DFT results

| crystal | space group | case | method | remark | result | measured |
|---|---|---|---|---|---|---|
| Cu2Ag5 | R-3m | (11-20) surface plane, d_slab = 7.0 Å | DFT-PBEsol | - | surface energy 1.23 J/m² | - |
| K2S3 (potassium trisulfide) | Cmc2_1 | - | DFT (r2SCAN) | - | ΔE_f -0.97 eV/atom | formation enthalpy -467.3 kJ/mol (powder, 298.15 K, National Bureau of Standards selected value from evaluated thermochemical measurements) |
| α-cristobalite silicon dioxide | P4_12_12 | (001) surface plane, d_slab = 10.6 Å | DFT-PBEsol | - | calculated band gap E_g 3.69 eV | bulk SiO2 (phase not stated): band gap 9.0 eV (indirect) |
| ordered ScSe0.5S0.5 | P6_3/mmc | phosphorus dopant on a selenium site (P_Se), site fraction 1/8 | rev-vdW-DF2 | - | density of states within about 0.4 eV of the Fermi energy 0.404 states/eV per atom | - |
| Ru2CoCuAl4 | - | (110) film, about 8 Å thick | DFT (LDA) | - | density of states within about 0.2 eV of the Fermi energy 0.641 states/eV per atom; max. atomic spin moment m_s 0.002 μ_B | - |
| fluorite plutonium(IV) oxide | - | fluorine dopant on an oxygen site (F_O), site fraction 1/16 | DFT-PBEsol | - | a-axis lattice constant 5.341 Å; mean distance between the dopant and its 4 nearest neighbours 2.378 Å; relative change in mean atomic volume 1.492 % | - |
| HfSrP2 | R3m | - | hybrid DFT (HSE06) | - | calculated band gap E_g 0.00 eV | - |
| Sn3K2Te5 | C2/m | - | MS0 | doubtful: it includes the strain energy of another functional's geometry | ΔE_f -0.52 eV/atom | - |